First-principles data

DFT (r2SCAN) predicts that CeSi<sub>2</sub> in #191 has a computed band gap of 0.00 eV. In the lab, CeSi2 (I41/amd) shows a band gap of 0 eV (a metal, no gap). DFT (r2SCAN) gives Sr<sub>3</sub>Ge<sub>4</sub>Se in #140 a volume per atom of 27.4 Å³/atom. DFT (r2SCAN) predicts that UN<sub>2</sub> in #136 has a heat of formation of -1.39 eV atom⁻¹. r2SCAN+rVV10 predicts that TiPd<sub>7</sub>I in #2 has a volume per atom of 17.1 Å³/atom. DFT (r2SCAN) gives AgHg2InS4 in I-42m an ion-clamped dielectric constant (r²SCAN) of 8.95. r2SCAN+rVV10 predicts that Ra4Bi3 in I-43d has a rigidity modulus of 12 GPa and an elastic modulus of 31 GPa. DFT (r2SCAN) gives Na<sub>2</sub>MgSnSi<sub>4</sub>O<sub>12</sub> in #13 an incompressibility of 108 GPa. DFT (r2SCAN) predicts that K2B3C13 in P6/mmm has an incompressibility of 100 GPa. DFT (r2SCAN) gives a (011) slab of NiGa<sub>16</sub>Sn<sub>7</sub>O<sub>40</sub> in #25 (no spin) a surface formation energy of 1.17 J m-2. DFT (r2SCAN) predicts that a (010) slab of RbCuHfS<sub>3</sub> in #63 has an E<sub>vac</sub> − E<sub>VBM</sub> of 1.66 eV. DFT (r2SCAN) predicts that MgTe<sub>2</sub>O<sub>5</sub> in #133 has a volume per atom of 14.9 Å³/atom. Experiment gives MgTe2O5 (Pbcn) a volume of 14.44 Å³/atom (295 K, diffraction). DFT (r2SCAN) gives La<sub>6</sub>Cu<sub>5</sub>Sb<sub>8</sub> in #82 a total magnetic moment per atom of 0.00 μB per atom. r2SCAN, from the Fermi surface predicts that TiTa<sub>3</sub>Ni<sub>12</sub> in #123 has a mean plasma frequency of 4.04 eV. DFT (r2SCAN) gives Cs<sub>2</sub>Mg<sub>2</sub>PtTiSb<sub>2</sub>O<sub>12</sub> in #149 a ρ of 4.77 g/cm3, an energy relative to competing phases of 6 meV atom⁻¹ and an atomisation energy per atom of 4.79 eV atom⁻¹. r2SCAN+D4 gives TiCl<sub>2</sub> in #194 an interlayer sliding barrier of 0.79 meV/Å^2 and a sliding energy barrier (higher value if there are two interlayer gaps) of 0.79 meV/Å^2. r2SCAN+rVV10 gives the neutral V<sub>Te</sub> defect in AgMgZnAlTe<sub>4</sub> in #7 (Te-rich) a defect formation enthalpy ΔH<sub>f</sub> of 2.92 eV. DD-r2SCANH with spin-orbit coupling gives CsScW2O8 in P-3m1 a computed band gap of 7.78 eV. DFT (r2SCAN) gives a (105) slab of SrCa<sub>2</sub>SnTe<sub>4</sub> in #139 a surface formation energy of 0.40 J m-2. the study of adsorption in BEEF-vdW (on RPBE's structures) predicts that a (10-11) slab of Ni<sub>4</sub>Al<sub>3</sub>Si in #146 (slab: large) has a standard deviation of the chlorine adsorption energy over the BEEF-vdW ensemble of 0.14 eV, a BEEF-vdW ensemble spread in ΔE<sub>ads</sub>(OH) of 0.20 eV and a BEEF-vdW error estimate for the adsorption energy of Cl relative to that of OH of 0.09 eV. hybrid DFT (HSE06) gives Sn<sub>5</sub>O<sub>6</sub> in #15 a computed band gap of 2.23 eV. DFT (r2SCAN) gives V4AlC3 MAX phase in P63/mmc a ρ of 5.33 g/cm3, an energy relative to competing phases of 13 meV atom⁻¹, an atomisation energy per atom of 6.25 eV atom⁻¹ and a N(E<sub>F</sub>) of 0.39 per eV per atom. Measurements on it find a density of 5.16 g/cm³ (theoretical density from lattice parameters). hybrid DFT (HSE06) gives Be<sub>2</sub>ZnH<sub>6</sub> in #72 a computed smallest direct band-gap energy E<sub>g</sub>,dir of 6.07 eV, a ρ of 1.83 g/cm3 and an energy relative to competing phases of 36 meV atom⁻¹. hybrid DFT (HSE06) predicts that In4Sn3O12 in P-1 has a heat of formation of -1.61 eV atom⁻¹. r2SCAN+rVV10 predicts that Ga<sub>2</sub>AlAs<sub>3</sub> in #119 has a computed band gap of 1.43 eV. r2SCAN+D4 predicts that a (101) slab of TiTe<sub>3</sub> in #11 has a surface formation energy of 0.21 J m-2. DFT (r2SCAN) gives TaNb<sub>4</sub>S<sub>4</sub> in #6 a volume per atom of 16.0 Å³/atom. DFT (r2SCAN) gives RbAlTiO4 in Pna21 an energy gain on self-trapping of an excess electron of 1.19 eV, an electron polaron level below the CBM of 2.56 eV and a Ti-centered electron polaron level depth of 2.56 eV. DFT (r2SCAN) gives Cu2VI5 in Cm a volume per atom of 32.0 Å³/atom. r2SCAN+rVV10 predicts that Na<sub>2</sub>Ba<sub>4</sub>C<sub>12</sub>H<sub>7</sub> in #164 has an incompressibility of 71 GPa. DFT (r2SCAN) gives the (100) surface of Ga2Ti2Sn2O9 in Pbam an E<sub>vac</sub> − E<sub>VBM</sub> of 5.06 eV. DFT (r2SCAN) predicts that Zr2Ta3Hg2C4 in P-3m1 has a computed band gap of 0.00 eV. DFT (r2SCAN) predicts that a (01-12) slab of Ni<sub>3</sub>MnO<sub>6</sub> in #146 (remark: may be polar) has a surface formation energy of 1.39 J m-2.